{"compound": "chalcopyrite lithium gallium telluride", "method": "PBEsol", "lattice constant a [Å]": 6.318, "lattice constant c [Å]": 11.77, "density [g/cm³]": 4.693, "mean distance to the nearest neighbour [Å]": 2.649, "mean distance from Li to its 4 nearest neighbours [Å]": 2.728, "measured": "a = 6.338, c = 11.701 Å (chalcopyrite, 300 K, powder XRD)"}
{"compound": "rutile tin dioxide", "method": "PBEsol", "lattice constant a [Å]": 4.773, "lattice constant c [Å]": 3.216, "density [g/cm³]": 6.829, "mean distance to the nearest neighbour [Å]": 2.067, "mean distance from Sn to its 6 nearest neighbours [Å]": 2.071, "measured": "a = 4.74 Å, density 7 g/cm³ (tetragonal)"}
{"compound": "sinoite (disilicon dinitride oxide)", "system": "external pressure of 3 GPa", "method": "PBEsol", "lattice constant a [Å]": 8.870, "lattice constant b [Å]": 5.462, "lattice constant c [Å]": 4.830, "density [g/cm³]": 2.844, "mean distance to the nearest neighbour [Å]": 1.666, "shortest distance from O to its first shell of neighbours [Å]": 1.630, "measured": "Si2N2O (Cmc21): a = 8.872, b = 5.492, c = 4.849 Å (diffraction, on the paper's own axes); Si2N2O (orthorhombic, Cmc21) at ambient pressure: density 2.81 g/cm³ (theoretical (full) density)"}
{"compound": "Al2PSb", "space_group": "P-4m2", "method": "PBEsol", "lattice constant a [Å]": 4.101, "lattice constant c [Å]": 5.814, "density [g/cm³]": 3.510, "mean distance to the nearest neighbour [Å]": 2.470, "shortest distance from Sb to its first shell of neighbours [Å]": 2.611, "longest distance from Sb to its first shell of neighbours [Å]": 2.611}
{"compound": "BeZnSeTe", "space_group": "R3m", "system": "-1% (0001) biaxial strain", "method": "PBEsol", "lattice constant a [Å]": 3.936, "lattice constant c [Å]": 19.52, "density [g/cm³]": 5.343, "mean distance to the nearest neighbour [Å]": 2.316, "shortest distance from Se to its first shell of neighbours [Å]": 2.208, "longest distance from Se to its first shell of neighbours [Å]": 2.429}
{"compound": "diamond (carbon)", "method": "PBEsol", "lattice constant a [Å]": 3.557, "density [g/cm³]": 3.546, "mean distance to the nearest neighbour [Å]": 1.540, "mean distance from C to its 4 nearest neighbours [Å]": 1.540, "measured": "a = 3.568 Å (diamond, 293 K), density 3.51 g/cm³ (diamond, 298 K, type I)"}
{"compound": "NaHF2", "space_group": "R-3m", "system": "at 6 GPa", "method": "PBEsol", "lattice constant a [Å]": 3.230, "lattice constant c [Å]": 13.77, "density [g/cm³]": 2.483, "mean distance to the nearest neighbour [Å]": 1.398, "shortest distance from Na to its first shell of neighbours [Å]": 2.198, "longest distance from Na to its first shell of neighbours [Å]": 2.198, "measured": "NaHF2 (R-3m) at ambient pressure: a = 3.468, c = 13.76 Å (298 K, X-ray powder diffraction with a tungsten internal standard), density 2.14 g/cm³"}
{"compound": "B3 aluminum phosphide", "system": "external pressure of 4 GPa", "method": "PBEsol", "lattice constant a [Å]": 5.391, "density [g/cm³]": 2.457, "mean distance to the nearest neighbour [Å]": 2.334, "shortest distance from Al to its first shell of neighbours [Å]": 2.334, "longest distance from Al to its first shell of neighbours [Å]": 2.334, "change in volume [%]": -4.133, "measured": "AlP (F-43m) at ambient pressure: a = 5.467 Å, density 2.42 g/cm³"}
{"compound": "2H-aluminum nitride", "system": "-1.5% uniaxial deformation along [11-20]", "method": "PBEsol", "lattice constant a [Å]": 3.114, "lattice constant c [Å]": 5.004, "density [g/cm³]": 3.272, "mean distance to the nearest neighbour [Å]": 1.885, "shortest distance from N to its first shell of neighbours [Å]": 1.885, "longest distance from N to its first shell of neighbours [Å]": 1.903, "measured": "unstrained AlN (P63mc): a = 3.111, c = 4.978 Å; unstrained AlN (hexagonal, P63mc): density 3.26 g/cm³ (theoretical)"}
{"compound": "ScAuGe", "space_group": "P63mc", "method": "PBEsol", "lattice constant a [Å]": 4.310, "lattice constant c [Å]": 6.786, "density [g/cm³]": 9.568, "mean distance to the nearest neighbour [Å]": 2.659, "shortest distance from Ge to its first shell of neighbours [Å]": 2.576, "longest distance from Ge to its first shell of neighbours [Å]": 3.195, "measured": "a = 4.308 Å (Guinier powder X-ray diffraction)"}
{"compound": "InTe", "space_group": "Fm-3m", "method": "PBEsol", "lattice constant a [Å]": 6.160, "density [g/cm³]": 6.890, "mean distance to the nearest neighbour [Å]": 3.080, "measured": "a = 6.177 Å (298 K); InTe (tetragonal, I4/mcm): density 6.29 g/cm³"}
{"compound": "hcp silver", "space_group": "P63/mmc", "system": "+1% uniaxial deformation along [1-100]", "method": "PBEsol", "lattice constant a [Å]": 2.889, "lattice constant c [Å]": 4.673, "density [g/cm³]": 10.69, "mean distance to the nearest neighbour [Å]": 2.857, "shortest distance from Ag to its first shell of neighbours [Å]": 2.857, "longest distance from Ag to its first shell of neighbours [Å]": 2.889, "measured": "unstrained Ag (Fm-3m): density 10.51 g/cm³ (hammered); unstrained Ag (P63/mmc): a = 2.93, c = 4.79 Å (diffraction)"}
{"compound": "HfNiSi (hafnium nickel silicide)", "space_group": "F-43m", "method": "PBEsol", "lattice constant a [Å]": 5.720, "density [g/cm³]": 9.413, "mean distance to the nearest neighbour [Å]": 2.477, "shortest distance from Hf to its first shell of neighbours [Å]": 2.477, "longest distance from Hf to its first shell of neighbours [Å]": 2.477}
{"compound": "rock-salt rubidium bromide", "method": "PBEsol", "lattice constant a [Å]": 6.843, "density [g/cm³]": 3.428, "mean distance to the nearest neighbour [Å]": 3.421, "mean distance from Rb to its 6 nearest neighbours [Å]": 3.421, "measured": "a = 6.868 Å (NaCl structure, x-ray diffraction), density 3.35 g/cm³ (cubic, 298 K)"}
{"compound": "HfTiNbN3 (hafnium titanium niobium nitride)", "space_group": "I4mm", "method": "r2SCAN", "lattice constant a [Å]": 3.106, "lattice constant c [Å]": 13.36, "density [g/cm³]": 9.310, "mean distance to the nearest neighbour [Å]": 2.142}
{"compound": "chalcopyrite copper indium diselenide", "space_group": "I-42d", "method": "PBEsol", "lattice constant a [Å]": 5.767, "lattice constant c [Å]": 11.61, "density [g/cm³]": 5.786, "mean distance to the nearest neighbour [Å]": 2.452, "measured": "a = 5.79, c = 11.62 Å (chalcopyrite), density 5.75 g/cm³"}
{"compound": "beryllium sulfate (BeSO4)", "space_group": "I-4", "system": "-2.4% (001) biaxial strain", "method": "PBEsol", "lattice constant a [Å]": 4.419, "lattice constant c [Å]": 7.024, "density [g/cm³]": 2.544, "mean distance to the nearest neighbour [Å]": 1.505, "shortest distance from O to its first shell of neighbours [Å]": 1.481, "longest distance from O to its first shell of neighbours [Å]": 1.621, "measured": "unstrained BeSO4 (I-4): a = 4.49, c = 6.9 Å (diffraction), density 2.4 g/cm³ (298 K)"}
{"compound": "aluminum hydride (AlH3)", "space_group": "R-3c", "method": "PBEsol", "remark": "doubtful", "lattice constant a [Å]": 4.312, "measured": "a = 4.449, c = 11.804 Å (α)"}
{"compound": "LiScO2", "space_group": "I41/amd", "method": "r2SCAN", "lattice constant a [Å]": 4.192, "lattice constant c [Å]": 9.275, "density [g/cm³]": 3.420, "mean distance to the nearest neighbour [Å]": 2.104, "measured": "a = 4.182, c = 9.318 Å (tetragonal, α-LiFeO2 type, X-ray diffraction)"}
{"compound": "ε-titanium hydride", "system": "external pressure of 3 GPa", "method": "PBEsol", "lattice constant a [Å]": 3.163, "lattice constant c [Å]": 4.093, "density [g/cm³]": 4.046, "mean distance to the nearest neighbour [Å]": 1.884, "shortest distance from H to its first shell of neighbours [Å]": 1.884, "longest distance from H to its first shell of neighbours [Å]": 2.236, "measured": "TiH2 (tetragonal, I4/mmm) at ambient pressure: density 3.9 g/cm³; TiH2 (ε, face-centred tetragonal, I4/mmm) at ambient pressure: a = 4.44 Å (face-centred tetragonal cell, cathodically formed hydride layer)"}
{"compound": "ferroelectric lithium niobate", "system": "external pressure of 8 GPa", "method": "PBEsol", "lattice constant a [Å]": 5.023, "lattice constant c [Å]": 13.59, "density [g/cm³]": 4.962, "mean distance to the nearest neighbour [Å]": 1.895, "shortest distance from Li to its first shell of neighbours [Å]": 1.968, "longest distance from Li to its first shell of neighbours [Å]": 2.180, "measured": "LiNbO3 (R3c) at ambient pressure: a = 5.148, c = 13.863 Å (hexagonal axes), density 4.63 g/cm³ (single crystal)"}
{"compound": "osmium (Os)", "space_group": "P63/mmc", "method": "PBEsol", "lattice constant a [Å]": 2.728, "lattice constant c [Å]": 4.310, "density [g/cm³]": 22.75, "mean distance to the nearest neighbour [Å]": 2.669, "shortest distance from Os to its first shell of neighbours [Å]": 2.669, "longest distance from Os to its first shell of neighbours [Å]": 2.728, "measured": "a = 2.735, c = 4.318 Å (hcp), density 22.7 g/cm³ (given as specific gravity)"}
{"compound": "lithium cyanamide (Li2CN2)", "space_group": "I4/mmm", "system": "external pressure of 9 GPa", "method": "PBEsol", "lattice constant a [Å]": 3.400, "lattice constant c [Å]": 8.698, "density [g/cm³]": 1.780, "mean distance to the nearest neighbour [Å]": 1.514, "shortest distance from N to its first shell of neighbours [Å]": 1.225, "longest distance from N to its first shell of neighbours [Å]": 1.225, "measured": "Li2CN2 (tetragonal, I4/mmm) at ambient pressure: a = 3.69, c = 8.67 Å, density 1.51 g/cm³"}
{"compound": "hexagonal Na3P", "space_group": "P63/mmc", "method": "PBEsol", "lattice constant a [Å]": 4.915, "lattice constant c [Å]": 8.750, "density [g/cm³]": 1.813, "mean distance to the nearest neighbour [Å]": 2.861, "shortest distance from Na to its first shell of neighbours [Å]": 2.838, "longest distance from Na to its first shell of neighbours [Å]": 3.206, "measured": "a = 4.99, c = 8.814 Å (Na3As type), density 1.74 g/cm³"}